crystal  symmetry  case  functional  remark  result  experiment
hexagonal InGa2P3  P63mc  same cell size and shape as InGa2As3  PET-OMat-S (machine-learned potential)  -  C44 31.82 GPa; ν (Hill average) 0.117; longitudinal wave speed cL in a polycrystal 4.690 km/s; transverse sound velocity vt of the polycrystalline aggregate 3.088 km/s; Debye temperature derived from elastic moduli 340.8 K  -
CsCl-type ZrZn  -  -  optB88-vdW  -  C44 62.75 GPa; ν (Hill average) 0.337; longitudinal wave speed cL in a polycrystal 4.779 km/s; transverse sound velocity vt of the polycrystalline aggregate 2.372 km/s; Debye temperature derived from elastic moduli 298.4 K  -
wurtzite InP  P63mc  -  GFN1-xTB (tight binding)  -  C44 20.18 GPa; ν (Hill average) 0.337; Vickers hardness (empirical model) 3.742 GPa; longitudinal wave speed cL in a polycrystal 4.715 km/s; transverse sound velocity vt of the polycrystalline aggregate 2.339 km/s; Debye temperature derived from elastic moduli 261.4 K  InP (F-43m): Poisson's ratio = 0.36, microindentation hardness = 4.1 GPa, longitudinal speed of sound = 5.13 km/s, transverse speed of sound = 3.1 km/s; InP (zincblende, F-43m): Debye temperature = 321 K (0 K)
half-Heusler MgAuSn  -  -  PBEsol  -  C44 35.13 GPa; ν (Hill average) 0.318; longitudinal wave speed cL in a polycrystal 3.725 km/s; transverse sound velocity vt of the polycrystalline aggregate 1.923 km/s; Debye temperature derived from elastic moduli 227.3 K  -
Ta3C2Si  P63/mmc  -  PET-OMAD-S (machine-learned potential)  -  C44 189.7 GPa; ν (Hill average) 0.300; longitudinal wave speed cL in a polycrystal 5.411 km/s; transverse sound velocity vt of the polycrystalline aggregate 2.889 km/s; Debye temperature derived from elastic moduli 412.7 K  -
rhombohedral Zn4SeTe3  R3m  -  Stillinger-Weber (force field)  -  C44 23.62 GPa  -
hexagonal LaCdGe  P-6m2  -  PET-OMat-S (machine-learned potential)  -  C44 40.99 GPa; ν (Hill average) 0.233; longitudinal wave speed cL in a polycrystal 3.922 km/s; transverse sound velocity vt of the polycrystalline aggregate 2.313 km/s; Debye temperature derived from elastic moduli 257.1 K  -
rhombohedral In2TeS  R-3m  -  PET-OMat-S (machine-learned potential)  -  C44 13.42 GPa; ν (Hill average) 0.375; longitudinal wave speed cL in a polycrystal 3.256 km/s; transverse sound velocity vt of the polycrystalline aggregate 1.458 km/s; Debye temperature derived from elastic moduli 163.3 K  -
PtSb  P63/mmc  on the lattice of PtBi  MACE-MPA-0 (machine-learned potential)  -  C44 17.13 GPa; ν (Hill average) 0.349; longitudinal wave speed cL in a polycrystal 3.140 km/s; transverse sound velocity vt of the polycrystalline aggregate 1.511 km/s; Debye temperature derived from elastic moduli 176.2 K  -
tellurium-I  -  -  vdW-DF-cx  doubtful  C44 45.51 GPa; ν (Hill average) 0.242; longitudinal wave speed cL in a polycrystal 3.210 km/s; transverse sound velocity vt of the polycrystalline aggregate 1.874 km/s; Debye temperature derived from elastic moduli 194.1 K  C44 = 31.4 GPa (trigonal, single crystal), Poisson's ratio = 0.33 (hexagonal), longitudinal speed of sound = 2610 m/s, transverse speed of sound = 1.41 km/s (polycrystal, 98% dense, ultrasonic pulse-echo), Debye temperature = 153 K (low-temperature value)
rock-salt zirconium nitride  Fm-3m  -  r2SCAN  -  C44 128.1 GPa  C44 = 138 GPa (295 K, neutron scattering)
trigonal Ba4AlGa3Si4H4  P3m1  -  MACE-MPA-0 (machine-learned potential)  -  C44 38.21 GPa; ν (Hill average) 0.226; longitudinal wave speed cL in a polycrystal 4.567 km/s; transverse sound velocity vt of the polycrystalline aggregate 2.717 km/s; Debye temperature derived from elastic moduli 325.2 K  -
Al2Sn  I4/mmm  -  PET-OMAD-S (machine-learned potential)  doubtful: it relaxed to a cell whose proportions differ from the given one's by over 8%  C44 12.93 GPa; ν (Hill average) 0.412; longitudinal wave speed cL in a polycrystal 3.959 km/s; transverse sound velocity vt of the polycrystalline aggregate 1.529 km/s; Debye temperature derived from elastic moduli 190.7 K  -
rhombohedral Zn5STe4  R3m  -  PET-OMat-S (machine-learned potential)  -  C44 19.01 GPa  -
trigonal GeSb4Se4  P-3m1  -  LDA  doubtful  C44 42.41 GPa; ν (Hill average) 0.236  -
rock-salt HfB  Fm-3m  -  r2SCAN  -  C44 60.39 GPa; ν (Hill average) 0.278; longitudinal wave speed cL in a polycrystal 5.207 km/s; transverse sound velocity vt of the polycrystalline aggregate 2.887 km/s; Debye temperature derived from elastic moduli 397.0 K  -
trigonal InGaSb2  P3m1  -  PBE  doubtful  C44 17.99 GPa; ν (Hill average) 0.288; Vickers hardness (empirical model) 2.959 GPa; longitudinal wave speed cL in a polycrystal 3.511 km/s; transverse sound velocity vt of the polycrystalline aggregate 1.916 km/s; Debye temperature derived from elastic moduli 197.8 K  -
rhombohedral Ti4MoC5  R-3m  -  GFN1-xTB (tight binding)  -  C44 130.8 GPa  -
NaCl-type mercury telluride  -  -  r2SCAN  -  C44 16.15 GPa; ν (Hill average) 0.351; longitudinal wave speed cL in a polycrystal 2.832 km/s; transverse sound velocity vt of the polycrystalline aggregate 1.357 km/s; Debye temperature derived from elastic moduli 149.0 K  HgTe (F-43m): Poisson's ratio = 0.344 (isotropic average of measured elastic constants), longitudinal speed of sound = 2.76 km/s (298 K); HgTe (sphalerite, F-43m): Debye temperature = 144 K (0 K)